According to PBE0@PBE, ordered Hf0.75Zr0.25Se2 (space group C2/m, #12) has a computed E_gap of 1.9 eV.
At the LAK level, a 2D form of ordered MoSe1.5Te0.5 shows a computed E_gap of 1.5 eV.
According to LDA, Al4N5Y (space group Immm, #71) has a computed E_gap of 1.5 eV.
According to vdW-DF-cx, a 2D form of gamma-gallium selenide (3 layers) has a computed E_gap of 1.5 eV. As measured, GaSe (R3m) has a band gap of 2.3 eV (film, doped, 3 layers, 77 K, Scanning tunnelling spectroscopy).
At the rev-vdW-DF2 level, PbSe (lead selenide) (space group Cmcm, #63) shows a computed E_gap of 0.7 eV. Experiment gives PbSe (halite, Fm-3m) a band gap of 0.27 eV.
According to r²SCAN+D4, SSb2SeTe (space group Pm, #6) has a computed E_gap of 0.6 eV.
At the HSE06@PBE level, ordered Hf0.5Zr0.5O2(001) surface (space group P2_1, #4) (10.6 Å film) shows a computed E_gap of 4.1 eV.
At the HSE06@PBE level, MgGeAs2 (space group Pna21) shows a computed E_gap of 1.5 eV.
At the RPBE level, a (11-20) film of PtCu (about 10 Å thick ({110} on the underlying cubic axes), with Co for the outermost Cu) shows a computed E_gap of 0.0 eV.
According to SCAN, beta-mercury sulfide (space group F-43m, #216) has a computed E_gap of 0.0 eV. In the lab, HgS (F-43m) shows an optical gap of 0.54 eV (film, absorption edge from transmission and reflection).
At the AM05 level, Cd3S3Se2Zn2(11-20) surface (space group R3m, #160) (8.1 Å film) shows a computed E_gap of 2.0 eV.
According to PBE, Ir2PdPtSi4 (space group Pm, #6) has a computed E_gap of 0.0 eV.
According to r²SCAN, Al2SbAs (space group R3m) has a computed E_gap of 0.8 eV.
At the PBEsol level, a 2D form of Ba3F4I4Sr shows a computed E_gap of 4.1 eV.
At the PBE level, AlCNbTi(11-20) surface (space group P-6m2, #187) (6.2 Å film) shows a computed E_gap of 0.0 eV.
At the PBEsol level, the (001) surface of SrCuO2 (space group Cmcm) (5.9 Å film) shows a computed E_gap of 0.0 eV. Experiment gives SrCuO2 (Cmcm) an optical gap of 1.42 eV (roughly, for light polarised along the Cu–O chains, at 300 K, by optical absorption and photoreflectance, on a single crystal).
According to HSE06@PBE, Ruddlesden-Popper barium orthostannate (space group I4/mmm, #139) has a computed E_gap of 4.3 eV.
At the PBEsol level, a (110)-oriented film of NaI (sodium iodide) (about 11 Å thick, with Li for the outermost Na) shows a computed E_gap of 3.2 eV.
According to PBEsol, Rh5Ru (space group C2/m, #12) has a computed E_gap of 0.0 eV.
At the LAK level, Al2GaInP4(010) surface (space group Cm, #8) (3.9 Å film) shows a computed E_gap of 2.5 eV.
According to LDA (VWN), CsCl-type AgLi(110) surface (4.4 Å film) has a computed E_gap of 0.0 eV.
According to HSEsol, InN4Sc2Y(100) surface (space group I4/mmm, #139) (11.6 Å film) has a computed E_gap of 1.9 eV.
At the PBE level, ordered Sn0.5Si0.5 (space group Imm2, #44) shows a computed E_gap of 0.0 eV.
According to B3LYP, SeS (selenium monosulfide) (space group P2, #3) has a computed E_gap of 2.1 eV.